rhombohedral Li$_{3}$CuF$_{6}$ (space group R3) was studied in PBEsol+U+D3(BJ), where its net magnetic moment μ equals 0.2 μB/atom. Within SOGGA11, monoclinic Cu$_{4}$ReTe$_{3}$Se (space group Cm) (lattice parameters set to Cu$_{4}$MnTe$_{3}$Se values) is found to have a net magnetic moment μ of 0.0 μB/atom. orthorhombic Gd$_{2}$B$_{3}$C$_{2}$ (space group Cmmm) (-0.75% uniaxial deformation along [001]) was studied in r2SCAN, where its net magnetic moment μ equals 2.1 μB/atom. tetragonal Pt$_{4}$NiAg (space group P4/mmm) (antiferromagnetic order between adjacent (001) planes) was studied in BEEF-vdW, where its net magnetic moment μ equals 0.0 μB/atom. Within LDA, Fe$_{2}$AlB$_{2}$ MAB phase (under biaxial strain of +2.4% in the (001) plane) is found to have a net magnetic moment μ of 0.3 μB/atom. Measurements on unstrained Fe2AlB2 (Cmmm) find a saturation moment per atom of 0.48 μB (2 K, saturation magnetisation). rhombohedral Ca$_{4}$RuO$_{6}$ (space group R$\bar{3}$c) (-2.4% uniaxial deformation along [0001]) was studied in TM, where its net magnetic moment μ equals 0.2 μB/atom. tetragonal MnFe$_{4}$Co$_{2}$Pd (space group P4/mmm) was studied in HSE06, where its net magnetic moment μ equals 2.6 μB/atom. Within r2SCAN, 2H-VTe$_{2}$ is found to have a net magnetic moment μ of 0.3 μB/atom. monoclinic Co$_{5}$Cu (space group P2/m) (under biaxial strain of +1.5% in the (010) plane) was studied in TPSS, where its net magnetic moment μ equals 1.4 μB/atom. rhombohedral TaV$_{2}$MoO$_{6}$ (space group R3) (under biaxial strain of -0.8% in the (0001) plane) was studied in PBEsol+U (remark: doubtful: the cells may differ in a second way, such as a distortion that only some of them made, so their differences needn't come from the stated change), where its net magnetic moment μ equals 0.5 μB/atom. Within r2SCAN, tetragonal ScMnSi (space group P4/nmm) is found to have a net magnetic moment μ of 0.8 μB/atom. Within r2SCAN, Fe5Al3 (space group Im-3m) (+2% biaxial strain in the (001) plane, other dimensions held) is found to have a net magnetic moment μ of 1.6 μB/atom. tetragonal LuCu$_{2}$O$_{4}$ (space group I4$_{1}$/a) (+2% [001] uniaxial strain, lateral dimensions fixed) was studied in r2SCAN, where its net magnetic moment μ equals 0.1 μB/atom. tetragonal SrFeAlSe$_{4}$ (space group P4/nbm) (under 3 GPa pressure) was studied in HSE06, where its net magnetic moment μ equals 0.7 μB/atom. monoclinic CoMn$_{2}$Ni$_{6}$ (space group C2/m) (lattice parameters set to CoPd$_{2}$Ni$_{6}$ values) was studied in PBEsol, where its net magnetic moment μ equals 1.2 μB/atom. tetragonal Tl$_{2}$MnSiTe$_{4}$ (space group I$\bar{4}$2m) was studied in MS-B86bl, where its net magnetic moment μ equals 0.0 μB/atom.